1. NiCu$_{5}$ (space group #12), (100) surface, t$_{film}$ = 6.1 Å: DFT (PBEsol) computed band-gap energy 0.00 eV
2. rhombohedral CrCl3 (space group R-3), sheet, 1 layer: r2SCAN+rVV10 computed band-gap energy 2.53 eV; vs experiment: CrCl3 (2D monolayer of edge-sharing CrCl6 octahedra, R-3): band gap 2.68 eV (monolayer, film, 4.3 K, scanning tunnelling spectroscopy)
3. chalcopyrite CGSe: HSE06 hybrid DFT computed band-gap energy 1.30 eV; vs experiment: band gap 1.71 eV (chalcopyrite)
4. Cd2SnO4 (space group Pbam), (010) surface, 14.9 Å film: HSE06@PBE computed band-gap energy 1.90 eV
5. HfZrGeTiO$_{8}$ (space group #82): PBE0 computed band-gap energy 5.70 eV
6. TaNbP2 (space group P-6m2), (11-20) surface, 8.3 Å film: DFT (PBE) computed band-gap energy 0.00 eV
7. ordered Cd$_{0.5}$Zn$_{0.5}$Se (space group #160): HSE06@PBE computed band-gap energy 1.52 eV; vs experiment: Cd0.5Zn0.5Se (alloy, F-43m): band gap 2.1 eV (experimental value quoted from Adachi's 2009 compilation)
8. Nb (columbium), film with its surfaces parallel to the (111) planes, roughly 8 Å in thickness, outermost Nb sites occupied by Mo: r2SCAN meta-GGA computed band-gap energy 0.00 eV
9. ordered HfSe$_{1.25}$S$_{0.75}$, 2D sheet: DFT-LDA computed band-gap energy 0.47 eV
10. SrPbTiSnO$_{6}$ (space group #216): HSEsol computed band-gap energy 4.43 eV
11. β-tin elemental silicon, (001) surface, t$_{film}$ = 7.2 Å: RPBE computed band-gap energy 0.00 eV; vs experiment: bulk Si (Fd-3m): band gap 1.11 eV (298 K)
12. Mg2Zn (space group C2/c), (001) surface, 10.0 Å film: DFT (PBE) computed band-gap energy 0.00 eV
13. Au (gold), film with its surfaces parallel to the (111) planes, roughly 13 Å in thickness, outermost Au sites occupied by Ti: DFT (PBEsol) computed band-gap energy 0.00 eV
14. Ca3S2Se (space group P-6m2): r2SCAN+rVV10 computed band-gap energy 2.28 eV
15. In$_{3}$Se$_{2}$S (space group #8), 2D sheet, layer count 1: PBE0@PBE computed band-gap energy 3.07 eV
16. t-hafnium(IV) oxide, (100) surface, t$_{film}$ = 7.1 Å: PBE+rVV10L computed band-gap energy 3.70 eV; vs experiment: bulk HfO2 (phase not stated): band gap 5.5 eV (bulk)
17. Zr3Se2S4 (space group P-1), sheet, 1 layer: DFT-LDA computed band-gap energy 0.84 eV
18. ordered Ba$_{0.5}$Sr$_{0.5}$Cl$_{2}$ (space group #123): HSE06@PBE computed band-gap energy 6.48 eV
19. YScTa$_{2}$O$_{8}$ (space group #3): HSE06 hybrid DFT computed band-gap energy 5.80 eV
20. Nb2CN (space group P-6m2), (11-20) surface, 7.4 Å film: DFT (PBEsol) computed band-gap energy 0.00 eV
21. Al5GaAs3I3 (space group Cm): rVV10 computed band-gap energy 0.00 eV
22. AuCuSn$_{8}$ (space group #21), (010) surface, t$_{film}$ = 12.2 Å: r2SCAN meta-GGA computed band-gap energy 0.00 eV
23. BiCl$_{3}$ (bismuth(III) chloride) (space group #221): HSE06@PBE computed band-gap energy 1.70 eV
24. CdSiCS (space group P3m1), (11-20) surface, 10.0 Å film: HSE06 hybrid DFT computed band-gap energy 1.67 eV
25. Cs2SiCl6 (space group Fm-3m): HSE06@PBE computed band-gap energy 4.72 eV
26. ordered GaP$_{0.5}$Sb$_{0.5}$ (space group #31): DFT-LDA computed band-gap energy 0.00 eV
27. TiS$_{2}$ (titanium disulphide) (space group #164), 2D sheet, 4 ML: optB86b-vdW computed band-gap energy 0.00 eV; vs experiment: TiS2 (P-3m1): band gap 1.0 eV (film, 1 layer, ARPES)
28. ScIn$_{3}$Te$_{4}$, film with its surfaces parallel to the (100) planes, roughly 8 Å in thickness, outermost Te sites occupied by Se: HSE06 hybrid DFT computed band-gap energy 1.22 eV
29. ordered In$_{0.5}$Ga$_{0.5}$Se (space group #156), 2D sheet, 4 ML: DFT-LDA computed band-gap energy 0.54 eV
30. ZrTiGe$_{2}$Si$_{2}$ (space group #22): r2SCAN+rVV10+SOC computed band-gap energy 0.00 eV
31. CoFe, film with its surfaces parallel to the (110) planes, around 10 Å in thickness: DFT (PBEsol) computed band-gap energy 0.00 eV
32. Ge$_{2}$N$_{2}$O (space group #36), (010) surface, t$_{film}$ = 11.6 Å: PBE+D3 computed band-gap energy 1.78 eV